DFT results

α-Ta | PBEsol | lattice constant a: 3.279 Å | density: 17.04 g/cm³ | mean distance to the nearest neighbour: 2.840 Å | shortest distance between two atoms: 2.840 Å; vs experiment: a = 3.3 Å (bcc, 298 K), density 16.6 g/cm³ (bulk)
ordered Hf$_{0.5}$Zr$_{0.5}$N (Pmmn) | PBEsol | lattice constant a: 3.143 Å | lattice constant b: 5.415 Å | lattice constant c: 5.448 Å | density: 10.67 g/cm³ | mean distance to the nearest neighbour: 2.251 Å | shortest distance between two atoms: 2.241 Å
GaInAsSb (R3m) | LDA | lattice constant a: 4.262 Å | lattice constant c: 21.13 Å
vacancy-ordered double perovskite Cs$_{2}$TeCl$_{6}$, K incorporated on the Cs sublattice, substitution level 1/8 | PBE | lattice constant a: 10.75 Å | mean distance from the doped site to its 12 nearest neighbours: 3.731 Å | change in volume per atom: -1.587 %
Ga2Al5As5Sb2 (Cm), Be substituting for Al (site 1 of 5), 1 in 15 | PBEsol | lattice constant a: 7.040 Å | lattice constant b: 4.064 Å | lattice constant c: 23.61 Å | mean distance from the doped site to its 4 nearest neighbours: 2.350 Å | change in volume per atom: -1.548 %
HfSSe (Cm), N incorporated on the S sublattice (site 1 of 3), x_N = 11.1% | PBE+D3(BJ) | lattice constant a: 13.37 Å | lattice constant b: 3.627 Å | lattice constant c: 8.725 Å | mean distance from the doped site to its 3 nearest neighbours: 2.044 Å | change in volume per atom: -1.719 %
TiSb$_{2}$ (I4/mcm), Ga incorporated on the Sb sublattice, substitution level 1/16 | PBEsol | lattice constant a: 6.653 Å | lattice constant c: 5.628 Å | mean distance from the doped site to its 5 nearest neighbours: 2.886 Å | change in volume per atom: -1.054 %
Zr2CS MAX phase (P63/mmc) | PBEsol | lattice constant a: 3.386 Å | lattice constant c: 12.10 Å; vs experiment: a = 3.4, c = 12.13 Å (MAX phase)
MgSiO$_{3}$, (100)-oriented film, thickness t ≈ 10 Å (ordered-cell indices) | PBEsol | lattice constant a: 2.800 Å | lattice constant b: 6.335 Å | mean distance to the nearest neighbour: 1.774 Å | height between the outermost atoms: 9.226 Å
ordered ZnS$_{0.75}$Se$_{0.25}$ (P3m1) | LDA | lattice constant a: 3.791 Å | lattice constant c: 12.47 Å | density: 4.671 g/cm³ | mean distance to the nearest neighbour: 2.310 Å | shortest distance between two atoms: 2.291 Å
NaRbH$_{2}$O$_{2}$ (Pm) | PBEsol | lattice constant a: 4.211 Å | lattice constant b: 4.019 Å | lattice constant c: 5.902 Å
Ti$_{2}$C (C2/m), P incorporated on the C sublattice, substitution level 1/12 | PBE | lattice constant a: 5.399 Å | lattice constant b: 3.115 Å | lattice constant c: 5.155 Å | mean distance from the doped site to its 6 nearest neighbours: 2.326 Å | change in volume per atom: 2.234 %
GaAlAsP (I212121) | PBE | lattice constant a: 5.628 Å | lattice constant b: 5.628 Å | lattice constant c: 11.21 Å
Al$_{3}$In$_{3}$P$_{5}$As (P3m1), Sn incorporated on the In sublattice (site 3 of 3), substitution level 1/12 | PBEsol | lattice constant a: 4.020 Å | lattice constant c: 19.97 Å | mean distance from the doped site to its 4 nearest neighbours: 2.581 Å | change in volume per atom: 0.253 %
Cd$_{2}$MgTe$_{3}$ (Cm) | r2SCAN | lattice constant a: 7.989 Å | lattice constant b: 13.84 Å | lattice constant c: 4.619 Å | density: 5.037 g/cm³ | mean distance to the nearest neighbour: 2.809 Å | mean distance from Te to its 4 nearest neighbours: 2.825 Å
C54 TiSi$_{2}$ (Fddd), Sn incorporated on the Si sublattice, -3% equibiaxial strain parallel to (010), Sn doping level 4.17% | PBE | lattice constant a: 4.663 Å | lattice constant b: 8.302 Å | lattice constant c: 8.397 Å | mean distance from the doped site to its 10 nearest neighbours: 2.716 Å | change in volume per atom: 0.990 %
BaTe$_{2}$ (I4/mcm) | PBEsol | lattice constant a: 7.066 Å | lattice constant c: 8.945 Å; vs experiment: a = 7.181, c = 8.898 Å (single crystal, single-crystal X-ray diffraction)
ordered Sn$_{0.125}$Ge$_{0.875}$ (R3m), Sb incorporated on the Ge sublattice (site 6 of 7), substitution level 1/28 | r2SCAN | lattice constant a: 4.132 Å | lattice constant c: 40.46 Å | mean distance from the doped site to its 4 nearest neighbours: 2.668 Å | change in volume per atom: 2.353 %
Al$_{2}$Ga$_{5}$As$_{3}$Sb$_{4}$ (R3m), Te incorporated on the Sb sublattice (site 1 of 4), x_Te = 8.33% | PBE | lattice constant a: 4.273 Å | lattice constant c: 73.28 Å | mean distance from the doped site to its 4 nearest neighbours: 2.759 Å | change in volume per atom: 0.710 %
WHfLi$_{2}$O$_{6}$ (R3), Zn incorporated on the Li sublattice (3-fold site), substitution level 1/8 | PBE | lattice constant a: 5.224 Å | lattice constant c: 14.00 Å | mean distance from the doped site to its 3 nearest neighbours: 1.987 Å | change in volume per atom: 1.044 %
WMoSSe3 (P3m1), As substituting for S, 1 in 4 | rev-vdW-DF2 | lattice constant a: 3.286 Å | lattice constant c: 12.74 Å | mean distance from the doped site to its 3 nearest neighbours: 2.545 Å | change in volume per atom: 0.007 %
ReVS3Te (Pmn21) | PBE+D3(BJ) | lattice constant a: 3.182 Å | lattice constant b: 5.498 Å | lattice constant c: 12.49 Å | density: 7.006 g/cm³ | mean distance to the nearest neighbour: 2.402 Å | mean spacing of the layers: 6.244 Å
tetragonal SrTiO3 (I4/mcm) | PBE | lattice constant a: 5.555 Å | lattice constant c: 7.893 Å | density: 5.003 g/cm³ | mean distance to the nearest neighbour: 2.111 Å | mean distance from Sr to its 12 nearest neighbours: 2.784 Å; vs experiment: a = 5.511, c = 7.796 Å (diffraction); SrTiO3 (Pm-3m): density 5.13 g/cm³ (specific gravity)
β-Li$_{3}$PO$_{4}$ | PBE | lattice constant a: 6.148 Å | lattice constant b: 5.275 Å | lattice constant c: 4.898 Å | density: 2.421 g/cm³ | mean distance to the nearest neighbour: 1.704 Å | mean distance from P to its 4 nearest neighbours: 1.560 Å; vs experiment: a = 6.13, c = 4.87 Å (powder X-ray diffraction, on the paper's own axes), density 2.46 g/cm³ (lithiophosphate, measured specific gravity)